DFT results

tetragonal TiTaTc (I4mm); r²SCAN+rVV10; cell volume per atom 15.9 Å³/atom
monoclinic BaB₂O₄ (P2₁/c); DD-r²SCANH with spin-orbit coupling; bandgap difference (lowest direct − fundamental, DD-r2SCANH) 0.07 eV
trigonal BeGeN₂ (P3̄m1); r²SCAN+rVV10; magnetization M 0.00 μ_B/atom
rhombohedral Sm₂Co₁₅Ga₂ (R3̄m); r2SCAN meta-GGA; cell volume per atom 13.1 Å³/atom
trigonal Na₇SnAs (P3m1); DFT (PBE); calculated density 2.46 g/cc; ΔE vs. competing phases 60 meV atom⁻¹; atomization energy per atom 1.74 eV per atom; Fermi-level density of states 0.21 per eV per atom
Nb3Ni3B2P (P-62m); r2SCAN meta-GGA; cell volume per atom 11.7 Å³/atom
monoclinic K₂NiBr₆ (P2₁/c); r²SCAN+rVV10; cell volume per atom 30.1 Å³/atom
rock-salt NiO; r²SCAN+rVV10; rigidity modulus 103 GPa; elastic modulus 267 GPa; vs experiment: shear modulus = 84 GPa (298 K, fully dense), Young's modulus = 231.9 GPa (single crystal, 298 K)
Ti2ZnN (P63/mmc); DFT (PBE); E_form -1.03 eV per atom
inverse Heusler Mn₂NiSn; r²SCAN+rVV10; calculated density 8.16 g/cc; ΔE vs. competing phases 46 meV atom⁻¹; atomization energy per atom 3.96 eV per atom; Fermi-level density of states 0.57 per eV per atom
Fe(CN)2 (P-31m); DFT-LDA (remark: the magnetic order is undecided); maximum on-site magnetic moment 3.15 μ_B; spontaneous magnetization 0.00 T; absolute spin polarisation at the Fermi level 0.0 %; energy gain of the FM state over the most stable alternative spin configuration -2 meV per magnetic atom
tetragonal LaCu₄Be₂ (I4/mmm); r2SCAN meta-GGA; cell volume per atom 13.9 Å³/atom